Calculated properties

compound, space group, case, functional, result, expt.
Na9PTe3, Pm-3m, -, HSE06, computed direct band gap 1.488 eV, -
ordered Cd0.25Zn0.75Se, "P-4m2, tetragonal", -, HSEsol, computed direct band gap 2.003 eV, "Cd0.25Zn0.75Se (alloy, F-43m): band gap 2.46 eV (film, 15 K, photoluminescence)"
TaNbO5, "Immm, orthorhombic", -, HSE06, computed direct band gap 3.437 eV, -
Sr4Li3AgTe4F4, I-42m, -3% uniaxial strain along [110], CAM-B3LYP, computed direct band gap 6.016 eV, -
AuAgCl6, "P312, trigonal", +2.25% (0001) biaxial strain, HSE06, computed direct band gap 1.418 eV; E_strain 2.083 meV atom⁻¹; mean biaxial stress (tension positive) 0.667 GPa, -
HgZnSSe, "P63mc, hexagonal", -, HSE06, computed direct band gap 1.254 eV; median photon energy hν for optical transitions 6.136 eV, -
KTlZn2P2, "P-3m1, trigonal", -, PBEsol, computed direct band gap 1.151 eV, -
Sr2SnSb2, Cmc21, -, HSE06, computed direct band gap 0.775 eV, -
Mg2RuH6, "Fm-3m, cubic", "ε_[111] = -2%, uniaxial", PBEsol, computed direct band gap 3.000 eV, -
Ga5N2P2As, "Imm2, orthorhombic", "ε_[010] = -1%, uniaxial", GW (G₀W₀@r²SCAN), computed direct band gap 1.354 eV, -
stannite Cu2ZnSiTe4, I-42m, +1.5% biaxial strain in the (110) plane, evGW0@r²SCAN, computed direct band gap 0.804 eV, "unstrained Cu2ZnSiTe4 (stannite, I-42m): band gap 1.47 eV (300 K, direct)"
TaO2, P21/c, -, r2SCAN, computed direct band gap 0.698 eV, "TaO2 (P42/mnm): band gap 0.3 eV (film, spectroscopic ellipsometry)"